Computed values

In experiments on Ni (Fm-3m), the longitudinal speed of sound is 5608 m/s, or 5.608 km/s (293 K, unmagnetised, soft), the transverse speed of sound is 3 km/s (polycrystal, 295 K) and the Debye temperature is 450 K (calorimetric, low-temperature limit). According to MACE-MPA-0 (machine-learned potential), Ni [Fm-3m, no. 225] has a polycrystalline longitudinal sound velocity of 6.195 km/s, a polycrystalline shear wave velocity of 3.261 km/s and a Debye temperature from elastic constants of 489.3 K.
According to MACE-MPA-0 (machine-learned potential), AgTe3 [Im-3m, no. 229] has a polycrystalline longitudinal sound velocity of 3.224 km/s, a polycrystalline shear wave velocity of 1.661 km/s and a Debye temperature from elastic constants of 180.3 K.
As measured, BrK (Fm-3m) has a transverse speed of sound of 1.695 km/s (isotropic speed) and a Debye temperature of 174 K (calorimetric, limit T to 0 K). As measured, BrK (rock salt, Fm-3m) has a longitudinal speed of sound of 3.051 km/s (single crystal, 300 K, Hill average of single-crystal constants, ultrasonic pulse). According to PET-MAD-S 1.6 (machine-learned potential), CsCl-type BrK has a polycrystalline longitudinal sound velocity of 2.826 km/s, a polycrystalline shear wave velocity of 1.465 km/s and a Debye temperature from elastic constants of 154.3 K.
When NTi (Fm-3m) is measured, the longitudinal speed of sound is 9.4 km/s (Brillouin scattering), the transverse speed of sound is 5.72 km/s (Brillouin scattering) and the Debye temperature is 636 K (B1, calorimetric, computed per mole of metal atoms only, low-temperature specific heat). According to MACE-MPA-0 (machine-learned potential), rock-salt NTi has a polycrystalline longitudinal sound velocity of 9.246 km/s, a polycrystalline shear wave velocity of 5.514 km/s and a Debye temperature from elastic constants of 857.1 K.
At the PET-OMAD-S (machine-learned potential) level, Cu3GaN [Pm-3m, no. 221] shows a polycrystalline longitudinal sound velocity of 4.659 km/s, a polycrystalline shear wave velocity of 1.885 km/s and a Debye temperature from elastic constants of 277.4 K.
Experiment gives Ti (P63/mmc) a longitudinal speed of sound of 6.07 km/s (polycrystal, 295 K), a transverse speed of sound of 3.11 km/s (polycrystal, 293 K) and a Debye temperature of 420 K (compiled low-temperature limit). According to r²SCAN, Ti [Fm-3m, no. 225] has a polycrystalline longitudinal sound velocity of 6.040 km/s, a polycrystalline shear wave velocity of 2.942 km/s and a Debye temperature from elastic constants of 380.2 K.
According to PET-OMat-S (machine-learned potential), LuN [Fm-3m] has a polycrystalline longitudinal sound velocity of 5.361 km/s, a polycrystalline shear wave velocity of 3.405 km/s and a Debye temperature from elastic constants of 469.0 K.
At the PBEsol level, In3Al2P5 [Imm2] shows a polycrystalline longitudinal sound velocity of 5.598 km/s, a polycrystalline shear wave velocity of 3.061 km/s and a Debye temperature from elastic constants of 356.1 K.
According to MACE-MPA-0+D3(BJ) (machine-learned potential), ordered Mg0.5Zn0.5Al2O4 [F-43m, no. 216] has a polycrystalline longitudinal sound velocity of 9.156 km/s, a polycrystalline shear wave velocity of 5.006 km/s and a Debye temperature from elastic constants of 783.5 K.
At the PBEsol level, AlAs3GaIn [Cm, no. 8] shows a polycrystalline longitudinal sound velocity of 4.777 km/s, a polycrystalline shear wave velocity of 2.683 km/s and a Debye temperature from elastic constants of 306.1 K.
According to SevenNet-l3i5 (machine-learned potential), AlAuIn [F-43m, no. 216] has a polycrystalline longitudinal sound velocity of 3.340 km/s, a polycrystalline shear wave velocity of 1.071 km/s and a Debye temperature from elastic constants of 129.9 K.
Experiment gives CdTe (F-43m) a longitudinal speed of sound of 3.35 km/s (zincblende), a transverse speed of sound of 1.7 km/s (zincblende, 300 K) and a Debye temperature of 160 K (cubic). According to PET-OMat-S (machine-learned potential), zinc-blende CdTe [F-43m] has a polycrystalline longitudinal sound velocity of 3.055 km/s, a polycrystalline shear wave velocity of 1.521 km/s and a Debye temperature from elastic constants of 153.4 K.
Measurements on NiO (Fm-3m) find a longitudinal speed of sound of 6.6 km/s (293 K), a transverse speed of sound of 3.68 km/s (293 K) and a Debye temperature of 595 K (NaCl structure, calorimetric). At the SevenNet-l3i5 (machine-learned potential) level, rock-salt NiO (remark: not the ground state) shows a polycrystalline longitudinal sound velocity of 6.448 km/s, a polycrystalline shear wave velocity of 3.547 km/s and a Debye temperature from elastic constants of 557.5 K.
In experiments on Cl3CsPb (Pm-3m), the longitudinal speed of sound is 2.594 km/s (cubic perovskite, single crystal, 323 K, isotropic Hill average from single-crystal elastic constants, ultrasonic pulse), the transverse speed of sound is 1.166 km/s (cubic perovskite, single crystal, 323 K, isotropic Hill average from single-crystal elastic constants, ultrasonic pulse) and the Debye temperature is 119 K (cubic perovskite, single crystal, 323 K, from elastic constants, isotropic Hill average from single-crystal elastic constants, ultrasonic pulse). At the PET-OMat-S (machine-learned potential) level, cubic Cl3CsPb shows a polycrystalline longitudinal sound velocity of 2.959 km/s, a polycrystalline shear wave velocity of 1.545 km/s and a Debye temperature from elastic constants of 153.4 K.
According to PET-OMAD-S (machine-learned potential), BaO3Ta [Pm-3m, no. 221] has a polycrystalline longitudinal sound velocity of 5.957 km/s, a polycrystalline shear wave velocity of 3.251 km/s and a Debye temperature from elastic constants of 453.0 K.
According to SevenNet-l3i5 (machine-learned potential), Fe2ScTa [Fm-3m, no. 225] (on the lattice of TiTaFe2) has a polycrystalline longitudinal sound velocity of 5.361 km/s, a polycrystalline shear wave velocity of 2.235 km/s and a Debye temperature from elastic constants of 314.6 K.